Within GGA-PBEsol, the Mn-Pd compound MnPd$_5$ [P$\bar{6}$2m, #189] (remark: not the ground state) is found to have a net magnetization of 0.8 μB per atom.
Within GGA-PBEsol, the Rh-Co compound Rh$_2$Co$_3$ [I4/mmm, #139] is found to have a net magnetization of 1.0 μB per atom.
Within GGA-PBEsol, the Sr-Co-Ru compound Sr$_8$Co$_3$Ru [Pm$\bar{3}$m, #221] (remark: doubtful) is found to have a net magnetization of 0.2 μB per atom.
MnZnSe$_2$ (manganese zinc selenide) [P$\bar{4}$m2, #115] was studied in r²SCAN, where its net magnetization equals 0.0 μB per atom.
Within DFT-LDA, Mn$_2$CoGe (manganese cobalt germanide) [F$\bar{4}$3m, #216] ((001) biaxial strain, ε = -2%) is found to have a net magnetization of 0.8 μB per atom. In experiments on unstrained Mn2CoGe (F-43m), the saturation moment per atom is 0.7475 μB (polycrystal, 5 K, SQUID).
Co3N [P6322] (+1.5% uniaxial strain along [0001], other dimensions held) was studied in GGA-PBEsol, where its net magnetization equals 0.6 μB per atom.
Within HSE06+D3(BJ), VZrS$_3$Se [Cm, #8] is found to have a net magnetization of 0.2 μB per atom.
Within r²SCAN, the Y-Ti-Cu compound YTiCu$_2$ [P4/mmm, #123] is found to have a net magnetization of 0.2 μB per atom.
Within AM05, PtCo2Al [I-4m2] is found to have a net magnetization of 0.7 μB per atom.
Within r²SCAN, Rb$_2$NiO$_2$ (rubidium nickel oxide) [I4/mmm, #139] is found to have a net magnetization of 0.4 μB per atom.
Ca$_2$FeO$_3$ (calcium iron oxide) [Immm, #71] was studied in PBEsol+SOC (remark: not the ground state), where its net magnetization equals 0.0 μB per atom.
Ba3Mn2S6 [I4/mmm] was studied in GGA-PBEsol, where its net magnetization equals 0.7 μB per atom.